Calculations on Ga7BN8 in Pm, No. 6 with r2SCAN yield a mean atomic volume of 10.6 A^3/atom.
Calculations on PtNi in R-3m, No. 166 (magnetic ordering: ferromagnetic) with PBEsol yield a mean atomic volume of 13.0 A^3/atom.
With LDA, we obtain for InGaN2 in P-4m2 (+1.5% uniaxial strain along [001]) a mean atomic volume of 13.2 A^3/atom.
Measurements on Mo (Im-3m) find a volume of 15.57 Å³/atom (diffraction). Calculations on Mo in Im-3m with PW91 yield a mean atomic volume of 15.8 A^3/atom.
Experiment gives unstrained Rb2MnF6 (Fm-3m) a volume of 16.64 Å³/atom (diffraction). Calculations on cubic rubidium hexafluoromanganate(IV) (+1.6% isotropic strain within the (111) plane) with PET-OMat-S+D3(BJ) (machine-learned potential) yield a mean atomic volume of 17.8 A^3/atom.
Calculations on Ni2MnGa in Fm-3m (-1.5% uniaxial strain along [111]) with SevenNet-0 (machine-learned potential) yield a mean atomic volume of 12.1 A^3/atom.
Calculations on HgMgAg2As2S6 in P1, No. 1 (ε_[100] = +0.75%, uniaxial) with PET-MAD-S 1.6 (machine-learned potential) yield a mean atomic volume of 22.6 A^3/atom.
With MACE-MPA-0 (machine-learned potential), we obtain for BaSrHfSnO6 in Pmmm a mean atomic volume of 14.4 A^3/atom.
Calculations on CaMgCl4 in P4/mmm with PBEsol yield a mean atomic volume of 22.5 A^3/atom.
Calculations on Zn5CdMg2O8 in R3m, No. 160 (+0.75% isotropic strain within the (0001) plane) with PBE yield a mean atomic volume of 12.9 A^3/atom.
Calculations on SrHfNi2Ga2 in Imm2 (at 0.5 GPa) with SevenNet-0 (machine-learned potential) yield a mean atomic volume of 18.6 A^3/atom.
Calculations on Zn2MgO3 in Imm2, No. 44 with SevenNet-l3i5 (machine-learned potential) yield a mean atomic volume of 12.3 A^3/atom.